RbBi2 in Fd-3m by DFT-PBEsol → longitudinal elastic wave velocity 2.45 km s⁻¹, S-wave velocity VS 1.16 km s⁻¹, ΘD 118 K; vs observed: Debye temperature 127 K (single crystal, calorimetric, low-temperature specific heat)
P-phase NaNbO3 in Pbcm by DFT-PBE → lattice constant a 5.569 angstrom, b lattice parameter 5.646 angstrom, unit cell dimension c 15.599 angstrom; vs observed: a = 3.915 Å (perovskite, on the paper's own axes)
rhombohedral perovskite CsGeCl3 by DFT (r2SCAN) → formation energy per atom -1.54 eV atom⁻¹
Rb3Ta2AsS11 in Cc, monoclinic by hybrid DFT (HSE06) → formation energy per atom -0.94 eV atom⁻¹
geikielite (MgTiO3) in R-3, rhombohedral by PET-MAD (a learned potential that was trained on r2SCAN), at its own relaxed structure and not DFT's → cell volume per atom 10.2 Å³/atom; vs observed: volume 10.26 Å³/atom (diffraction)
CuSiO3·H2O in R-3 by BLYP → cell volume per atom 10.6 Å³/atom; vs observed: volume 9.34 Å³/atom (diffraction)
stibnite Sb2S3 by HSEsol → formation energy per atom -0.28 eV atom⁻¹; vs observed: formation enthalpy -36 kcal/mol (298 K)
KTaO3 in Pm-3m, cubic by vdW-DF-cx → longitudinal elastic wave velocity 7.31 km s⁻¹, S-wave velocity VS 4.30 km s⁻¹, ΘD 602 K; vs observed: Debye temperature 594 K (cubic perovskite, from elastic constants, low-temperature limit)
BaV6O11 in P6_3/mmc, hexagonal by r2SCAN+rVV10 → formation energy per atom -2.84 eV atom⁻¹
rock-salt BaO in Fm-3m by DFT-PBE → aggregate shear modulus 35.3 GPa, E (polycrystalline average) 90.4 GPa, aggregate Poisson's ratio 0.282, elastic tensor component C11 116 GPa, elastic tensor component C12 46.0 GPa, elastic tensor component C13 46.0 GPa; vs observed: shear modulus 36 GPa (298 K), Poisson's ratio 0.297 (rock salt, 298 K, adiabatic, Hill average of single-crystal constants, ultrasonic pulse), C11 125.7 GPa (single crystal, 293 K, ultrasonic), C12 50 GPa (experimental value quoted from Madelung's handbook)
hexagonal close-packed Tm by PBE+D3 → longitudinal elastic wave velocity 3.08 km s⁻¹, S-wave velocity VS 1.85 km s⁻¹, ΘD 198 K; vs observed: longitudinal speed of sound 3.02 km/s, transverse speed of sound 1.77 km/s, Debye temperature 191 K (298 K, from elastic constants)
InBr3 in C2/m by DFT-PBE → lattice constant a 6.933 angstrom, b lattice parameter 12.008 angstrom, unit cell dimension c 7.583 angstrom, beta 106.25 °; vs observed: a = 6.646, b = 11.641, c = 6.633 Å (diffraction, on the paper's own axes)
Rb2CO3 in P2_1/c, monoclinic by optB88-vdW → theoretical band gap 3.73 eV
Ni2NbSn in Fm-3m by AM05 → lattice constant a 6.111 angstrom; vs observed: a = 6.157 Å (experimental value quoted from Waki et al.)
ZnAs in Pbca by DFT-PBE → lattice constant a 5.744 angstrom, b lattice parameter 7.324 angstrom, unit cell dimension c 7.641 angstrom; vs observed: a = 5.677, b = 7.28, c = 7.559 Å (X-ray diffraction, on the paper's own axes)
pyrophanite (MnTiO3), on the r2SCAN+U structure by CAM-B3LYP → theoretical band gap 6.67 eV
AlB2-type VB2 by revPBE+D3 → magnetic moment 0.00 Bohr magnetons per atom
B11 TiAu by DFT-PBE → unit cell dimension c 6.114 angstrom; vs observed: a = 3.335, c = 6.028 Å
eitelite Na2Mg(CO3)2 by DFT-PBE → lattice constant a 4.992 angstrom, unit cell dimension c 16.669 angstrom; vs observed: a = 4.939, c = 16.382 Å (single crystal, synchrotron single-crystal XRD)
NaCl-type SrO, on the r2SCAN structure by CAM-B3LYP → theoretical band gap 7.99 eV; vs observed: band gap 5.8 eV
tetragonal CdP2, on the r2SCAN structure by r2SCAN with independent particles and HSE06's gap, where absorption reaches 1 per μm (remark: by direct transitions alone, 0.31 eV above the indirect gap) → theoretical optical gap E_opt 2.45 eV; vs observed: band gap 2.02 eV (single crystal, 293 K)
B2 HfCo in Pm-3m by DFT-PBE → lattice constant a 3.169 angstrom; vs observed: a = 3.164 Å (diffraction)
3R-ZrCl2 in R3m by PET-OMATPES (a learned potential that was trained on r2SCAN), at its own relaxed structure and not DFT's → formation energy per atom -1.95 eV atom⁻¹; vs observed: ZrCl2 (phase not stated): formation enthalpy -120 kcal/mol (single crystal, 298.15 K)
LuFe2O4 in R-3m, rhombohedral by PBE0 → theoretical band gap 2.10 eV; vs observed: optical gap 0.5 eV (roughly, the onset of charge transfer from Fe²⁺ to Fe³⁺, at an unstated temperature, from optical transmittance, on a single crystal)